Within mBEEF, RaAg$_2$SiS$_4$ (I222) is found to have a hole mass (harmonic mean over directions) of 0.497 m_e.
FePt4Zn (P4/mmm) (-1.5% biaxial strain in the (001) plane) was studied in PET-OMat-S (machine-learned potential), where its volume equals 14.6 Å³ per atom.
PdCo$_3$Ni$_3$ (R3m) was studied in BEEF-vdW, where its density of states within about 0.2 eV of the Fermi level equals 1.170 states/eV per atom, its spin polarisation near the Fermi level equals -72.99 % and its largest spin moment on one atom equals 1.793 μB.
Sr$_2$CdPBi (P2$_1$/m) was studied in HISS, where its mean electron mass equals 0.10 electron masses.
Within r²SCAN, Pb$_2$Zn$_3$S$_4$Se (R3m) is found to have a density of 5.386 g/cm³, a mean distance to the nearest neighbour of 2.488 Å, a lattice constant a of 3.946 Å, a lattice constant c of 56.10 Å and a mean distance from the Zn site to its 4 nearest neighbours of 2.389 Å.
Experimentally, Cu3SbS4 (I-42m) has a formation enthalpy of -248 kJ/mol (powder, 298 K, EMF). Within BLYP, Cu$_3$SbS$_4$ (Amm2) (Imm2 order) (remark: doubtful: it includes the strain energy of another functional's geometry) is found to have an energy of formation of -0.16 eV per atom.
Cs$_5$AuO$_2$Te (P4/mmm) (+1.5% uniaxial strain along [001], other dimensions held) was studied in SCAN+rVV10 (remark: doubtful), where its hole mass (harmonic mean over directions) equals 1.980 m_e.
Within BLYP, Co5CuIn6 (Cmmm) is found to have a net moment of 0.21 μB per atom.
GeMoSe$_3$Te (Pm) was studied in r2SCAN+rVV10, where its volume equals 23.7 Å³ per atom.
In6NSb2PAs2 (Cm) (+2.4% biaxial strain in the (001) plane) was studied in r²SCAN, where its lattice constant a equals 16.33 Å, its lattice constant b equals 4.344 Å, its lattice constant c equals 9.879 Å, its density equals 5.562 g/cm³, its mean distance to the nearest neighbour equals 2.530 Å and its shortest distance from Sb to its first shell of neighbours equals 2.756 Å.
ScLiHfSe$_4$ (Imma) was studied in GGA-PBEsol, where its mean electron mass equals 0.35 electron masses.
C$_2$F$_6$Br$_5$SeTa (Cmc2$_1$) was studied in PET-MAD-S 1.6+D3(BJ) (machine-learned potential), where its lowest optical phonon at the zone centre (negative if imaginary) equals -26.25 cm⁻¹.
Within GGA-PBEsol, Co$_3$GaC (Pm$\bar{3}$m) is found to have a longitudinal speed of sound in a polycrystal of 6.930 km/s, a transverse speed of sound in a polycrystal of 3.686 km/s and an elastic Debye temperature of 568.8 K.
ScCoBC (Pmc2$_1$) was studied in MACE-MPA-0 (machine-learned potential) (remark: without LO-TO splitting), where its top optical phonon equals 1091 cm⁻¹.
BaVNiAs$_2$ (I$\bar{4}$m2) (spins parallel) was studied in SOGGA, where its density of states within about 0.4 eV of the Fermi level equals 0.584 states/eV per atom, its spin polarisation near the Fermi level equals 39.16 % and its largest spin moment on one atom equals 1.102 μB.
Within GGA-PBEsol, hafnium germanate (Cmmm) is found to have an elastic Debye temperature of 569.6 K.
Within mBEEF, palladium monogermanide (P6$_3$/mmc) is found to have a density of states within about 0.2 eV of the Fermi level of 0.421 states/eV per atom, a mean Fermi velocity of 8.033 10⁵ m/s and an energy relative to the Pnma structure of 102.1 meV/atom.
Within BEEF-vdW, Ag$_2$BiSbS$_2$Cl$_4$ (Amm2) is found to have a mean electron mass of 0.39 electron masses.
Within LAK, BaLaPSe (R3m) is found to have a hole mass (harmonic mean over directions) of 0.720 m_e.
Ta$_3$CuAu$_2$Zn$_6$ (Cmmm) was studied in DFT-LDA, where its volume equals 14.5 Å³ per atom.
Co$_5$NiCu (I4mm) was studied in EAM (force field), where its shear modulus (Hill average) equals 64.92 GPa, its Young's modulus (Hill average) equals 172.5 GPa, its elastic constant C11 equals 283.7 GPa, its elastic constant C12 equals 76.64 GPa, its elastic constant C13 equals 145.1 GPa and its elastic constant C33 equals 209.9 GPa.
Measurements on unstrained Co2FeSi (L2_1 full Heusler, Fm-3m) find an ordered moment of 2.6 μB (for Fe, 300 K, XMCD at L2). Co2FeSi (Fm-3m) (+5.4% shear strain between [001] and [110]) was studied in HSE, where its density of states within about 0.2 eV of the Fermi level equals 0.109 states/eV per atom, its spin polarisation near the Fermi level equals 100 % and its largest spin moment on one atom equals 3.211 μB.
Within WC, SrLa$_2$SnO$_6$ (R$\bar{3}$) is found to have a hole mass (harmonic mean over directions) of 1.229 m_e, a shear modulus (Hill average) of 47.97 GPa, a Young's modulus (Hill average) of 123.3 GPa, an elastic constant C11 of 210.7 GPa and an elastic constant C12 of 94.12 GPa.
Within TASK, Sr3Mg2Ag2Sb4 (P-3m1) is found to have a mean electron mass of 0.32 electron masses.